DFT results

Within LDA, Li8PbO6 [R-3] is found to have a calculated smallest valence-to-conduction band gap at the same k-point of 2.572 eV.

Within r²SCAN0, NaTlO2 [No. 166] is found to have a calculated smallest valence-to-conduction band gap at the same k-point of 2.892 eV.

Within PW91, AlB2As3 [No. 119] is found to have a calculated smallest valence-to-conduction band gap at the same k-point of 0.701 eV.

rock-salt PbSe (uniaxial strain ∥ [001]: +1.2%) was studied in GW (G0W0@PBEsol), where its calculated smallest valence-to-conduction band gap at the same k-point equals 0.623 eV. Measurements on unstrained PbSe (rocksalt, Fm-3m) find a smallest direct gap of 0.29 eV (300 K).

Within PBEsol, KLaS2 [No. 166] (+3% biaxial strain parallel to (0001)) is found to have a calculated smallest valence-to-conduction band gap at the same k-point of 2.862 eV.

InN (at 10 GPa) was studied in HSE06+D3(BJ), where its calculated smallest valence-to-conduction band gap at the same k-point equals 1.007 eV. As measured, InN (P63mc) at ambient pressure has a band gap of 0.7 eV (approximate).

Within LAK, cubic AlP ([111] axis strained by +2%, remaining dimensions unchanged) is found to have a calculated smallest valence-to-conduction band gap at the same k-point of 4.102 eV. Experimentally, unstrained AlP (F-43m) has a smallest direct gap of 3.62 eV (experimental value from Madelung's handbook).

K3AuO [Pm-3m] was studied in PBE0@PBE, where its calculated smallest valence-to-conduction band gap at the same k-point equals 2.636 eV.

Within HSE06, rock-salt RbH [No. 225] is found to have a calculated smallest valence-to-conduction band gap at the same k-point of 3.586 eV. In the lab, RbH (Fm-3m) shows a band gap of 4.91 eV (powder, optical transmission).

Within PBE0@PBE, PbCdSe2 [No. 166] is found to have a calculated smallest valence-to-conduction band gap at the same k-point of 1.655 eV.

Ga2AlN3 [No. 119] (-1% biaxial strain parallel to (001)) was studied in HSE06, where its calculated smallest valence-to-conduction band gap at the same k-point equals 3.809 eV. In experiments on Ga2AlN3 (alloy, P63mc), the band gap is 4.09 eV (film, photoluminescence peak).

CdCl2-type CdBr2 [No. 166] (uniaxial strain ∥ [11-20]: +1.5%) was studied in HSE06@PBE, where its calculated smallest valence-to-conduction band gap at the same k-point equals 3.927 eV. In experiments on unstrained CdBr2 (R-3m), the band gap is 4.47 eV.

Within PBE0@PBE, BPSe4 [No. 82] is found to have a calculated smallest valence-to-conduction band gap at the same k-point of 3.086 eV.

Within HSE06@PBE, beta-CdH2O2 is found to have a calculated smallest valence-to-conduction band gap at the same k-point of 3.733 eV.

3R-AgInO2 (+1% biaxial strain parallel to (0001)) was studied in HSE06@PBE, where its calculated smallest valence-to-conduction band gap at the same k-point equals 2.551 eV. In the lab, unstrained AgInO2 (3-layer polytype, R-3m) shows a smallest direct gap of 3.0 eV (powder, diffuse reflectance).

Within PBEsol, defect chalcopyrite CdGa2Te4 is found to have a calculated smallest valence-to-conduction band gap at the same k-point of 1.105 eV.

hexagonal ZnS (biaxially strained by -3% in the (11-20) plane, cell otherwise fixed) was studied in HSE06@PBE, where its calculated smallest valence-to-conduction band gap at the same k-point equals 3.791 eV. In experiments on unstrained ZnS (2H, P63mc), the band gap is 3.91 eV (2 K, gap at Gamma).

AlAs (uniaxial strain ∥ [001]: +4.5%) was studied in PBE0, where its calculated smallest valence-to-conduction band gap at the same k-point equals 3.256 eV. When unstrained AlAs (zincblende, F-43m) is measured, the smallest direct gap is 3.14 eV (300 K, transmission).

α-NaFeO2-type KBiS2 was studied in GW (G0W0@PBE), where its calculated smallest valence-to-conduction band gap at the same k-point equals 2.520 eV. In the lab, KBiS2 (alloy, Fm-3m) shows a band gap of 1.23 eV (diffuse reflectance).

Within PBEsol, elpasolite Cs2NaYF6 is found to have a calculated smallest valence-to-conduction band gap at the same k-point of 7.081 eV.

w-BN [P63mc] was studied in PBE0, where its calculated smallest valence-to-conduction band gap at the same k-point equals 10.75 eV. Experiment gives BN (hexagonal (h-BN), P63/mmc) a smallest direct gap of 6.4 eV (film, 300 K, photocurrent spectroscopy).

Within HSE06@PBE, CaCl2 [No. 225] is found to have a calculated smallest valence-to-conduction band gap at the same k-point of 6.435 eV. Experiment gives CaCl2 (Pnnm) a band gap of 10.5 eV (single crystal, XPS and quantum yield).

Within AM05, hexagonal ZnTe [No. 186] is found to have a calculated smallest valence-to-conduction band gap at the same k-point of 1.292 eV. Experimentally, ZnTe (P63mc) has a band gap of 2.3 eV (nanostructure, micro-photoluminescence of single nanowires at room temperature).

Within GW (G0W0@PBE), SrAlSiH [No. 156] is found to have a calculated smallest valence-to-conduction band gap at the same k-point of 1.660 eV.